First-principles data

Crystal; Symmetry; System; Theory; Remark; Result; experiment
PtHfSi; P-62m; -; PBEsol; -; formation enthalpy -1.12 eV atom⁻¹; -
Hf2NiAg; Fm-3m; -; PET-OMat-S (machine-learned potential); without LO-TO splitting; highest Γ-point phonon frequency 133 cm-1; -
Mo5W3; Im-3m; -; optB88-vdW; -; DOS near EF (about ±0.2 eV) 0.570 states/eV per atom; -
InZnTi4O2; P-6m2; +2.4% equibiaxial strain in (10-10); r2SCAN; -; "c lattice constant 14.11 angstrom; density 5.992 g/cm³; average nearest-neighbor distance ⟨dNN⟩ 2.301 angstrom; minimum first-shell distance around Zn 2.815 angstrom; longest Zn bond length in the first coordination shell 3.089 angstrom; lattice strain Δd/d0 of the (10-10) planes -1.714 %"; -
BaNiGe; P4/nmm; -; LDA; doubtful: it includes the strain energy of another functional's geometry; formation enthalpy -0.50 eV atom⁻¹; -
PtSn2Se6; P-31m; -; LDA; -; volume 23.4 Å³/atom; -
Mo4W5; P-3m1; -; TM; -; DOS near EF (about ±0.2 eV) 0.500 states/eV per atom; -
AgLaCdCa; P4mm; -; r2SCAN; -; theoretical energy band gap 0.00 eV; -
PtV3N; Pm-3m; -; r2SCAN; -; bulk resistivity at room temperature 40.0 μΩ·cm; -
Al4NAs2Sb; I-4; -; r2SCAN; -; "lowest ω_opt(Γ) (< 0 if imaginary) 111.5 cm-1; average κL at 300 K 26.00 W m-1 K-1; 300 K lattice thermal conductivity (LTC) transverse to the c axis 26.51 W m-1 K-1; lattice thermal conductivity in the c direction at 300 K 25.00 W m-1 K-1; direction-averaged lattice contribution to the thermal conductivity at 300 K with every element isotopically pure 26.38 W m-1 K-1"; -
CuAuSb2Se4; I-4; -; r2SCAN; -; theoretical smallest valence-to-conduction band gap at the same k-point 0.618 eV; -
TiHf3SSe7; P3m1; -; rVV10; -; "Voigt–Reuss–Hill shear modulus 22.98 GPa; VRH-averaged elastic modulus E 56.96 GPa; elastic stiffness c11 112.0 GPa; elastic stiffness c12 24.53 GPa; elastic stiffness c13 12.55 GPa; elastic stiffness c33 42.68 GPa"; -
CoTlF6; R-3; -; r²SCAN+rVV10; -; volume 12.9 Å³/atom; -
Mo3NbTi2; Pm; -; HSE06; -; DOS near EF (about ±0.4 eV) 0.635 states/eV per atom; -
Be2SrN2; I4/mcm; -; HSE06; -; theoretical smallest valence-to-conduction band gap at the same k-point 3.179 eV; -
AlCo3Y2; R-3m; -; r2SCAN; -; "lattice parameter along the a axis 5.315 angstrom; density 6.713 g/cm³; average nearest-neighbor distance ⟨dNN⟩ 2.583 angstrom; average distance d_avg from Y to the 16 nearest atoms 3.038 angstrom"; -
Ti3Se2Te4; P-3m1; -; rVV10; -; lowest ω_opt(Γ) (< 0 if imaginary) 22.06 cm-1; -
ZnBa2F6; P-3m1; ε_[0001] = +0.75%, uniaxial; HSE06+BSE; -; "EB of the lowest-lying direct exciton 1.718 eV; index of refraction at 589 nm (excitons included) 1.656"; -
Cs2RhClBr5; I4mm; -; r2SCAN; without LO-TO splitting; highest Γ-point phonon frequency 290 cm-1; -
Bi2Fe2O7; C2/m; -; r2SCAN; -; "DOS near EF (about ±0.4 eV) 0.231 states/eV per atom; DOS spin polarization near EF 89.36 %; maximum spin magnetic moment on a single atom 3.296 μ_B"; -
Li5PTe; P4/mmm; -; MS0; -; volume 16.6 Å³/atom; -
MgZn5S4Se2; P3m1; -; r²SCAN+D3(BJ)-ATM; -; effective mass of electrons 0.19 m0; -
Al2GaInN4; C2/m; under an applied pressure of 7.5 GPa; r2SCAN; -; theoretical energy band gap 2.89 eV; -
Zn2HgMgSe4; P3m1; -; r2SCAN; -; volume 25.2 Å³/atom; -
Be6S5O; P31m; -; r²SCANh; -; BeO–BeS mixing energy (P63mc endmembers as reference) 108.4 meV atom⁻¹; -
Cu2As; Fm-3m; -; HSE06; -; volume 15.4 Å³/atom; Cu2As (P4/nmm): volume 14.21 Å³/atom (diffraction)
NiTe2; Pa-3; -; rSCAN; -; theoretical energy band gap 0.00 eV; NiTe2 (P-3m1): band gap 0 eV (a metal, no gap)
SnCdSe2; C2/m; -; HISS; -; DOS near EF (about ±0.4 eV) 0.117 states/eV per atom; -
Pb2HfTiO6; Imm2; at 4 GPa; HSE06; without LO-TO splitting; highest Γ-point phonon frequency 836 cm-1; -
Zn3SSe2; I-4m2; -; r2SCAN; -; "lowest ω_opt(Γ) (< 0 if imaginary) 68.45 cm-1; average κL at 300 K 15.94 W m-1 K-1; 300 K lattice thermal conductivity (LTC) transverse to the c axis 16.91 W m-1 K-1; direction-averaged lattice contribution to the thermal conductivity at 300 K with every element isotopically pure 16.69 W m-1 K-1"; -
PtCaSi2; P63/mmc; -; PBEsol; -; bulk resistivity at room temperature 62.2 μΩ·cm; -
GaAl4SbAs4; Imm2; at 6 GPa; r2SCAN; -; volume 22.3 Å³/atom; -